formula  space group  case  functional  remark  result  expt.
Mo$_6$Nb(10-10) surface  R-3  10.2 Å thick film  HSE06  -  density of states within about 0.2 eV of the Fermi level 0.579 states/eV per atom  -
Cu$_4$Hf$_2$Ni$_3$(001) surface  C2/m  6.0 Å thick film  vdW-DF-C09  -  density of states within about 0.2 eV of the Fermi level 0.767 states/eV per atom  -
Sb$_4$Se$_3$TeTi$_4$  C2  -  r²SCAN  -  density of states within about 0.4 eV of the Fermi level 0.282 states/eV per atom; energy of mixing from TiSbTe and TiSbSe in the Immm structure 12.35 meV/atom  -
FeIrZr  Imma  -  PBEsol  -  magnetic moment 0.60 μB/atom  -
HfPt$_3$Se$_6$Te$_2$  P3m1  neutral Pt-site vacancy (site 3 of 3), periodic cell with 36 atoms  optPBE-vdW  -  density of states within about 0.4 eV of the Fermi level 0.373 states/eV per atom  -
Ti3InN  C2/m  (100) surface, 13.3 Å film  HSE06  -  density of states within about 0.2 eV of the Fermi level 0.545 states/eV per atom  -
LaOSe$_2$V  C2/m  -  r²SCAN  -  lattice constant a 11.75 Å; lattice constant b 3.891 Å; lattice constant c 8.488 Å  a = 11.711, b = 3.886, c = 8.436 Å (single crystal, single-crystal X-ray diffraction, on the paper's own axes)
CrMo$_6$N$_8$Ti  P-1  neutral Mo-site vacancy (site 1 of 3), periodic cell with 32 atoms  HSE06  -  density of states within about 0.4 eV of the Fermi level 0.255 states/eV per atom; spin polarisation near the Fermi level -14.34 %; net spin moment of the cell 4.147 μB; largest spin moment on one atom 2.413 μB  -
ordered NbAs$_{0.25}$P$_{0.75}$  Cm  substitutional Sb impurity at the As site (site 1 of 2), substituted fraction x = 1/4  r²SCAN  doubtful: the average over energy may be far from the value at the Fermi level itself, and can even change the other way  density of states within about 0.4 eV of the Fermi level 0.259 states/eV per atom  -
theta-aluminum oxide  -  neutral Al-site vacancy (4-fold site), periodic cell with 30 atoms  PBEsol+D3(BJ)  -  net spin moment of the cell 3 μB; largest spin moment on one atom 0.742 μB  -
TlGeF2Br  P21/m  -  rVV10  -  mean spacing of the layers 6.836 Å  -
AgTlSnF6  P312  neutral Ar interstitial, 27-atom cell, from the pure elements  PET-OMat-S (machine-learned potential)  -  formation energy 0.55 eV  -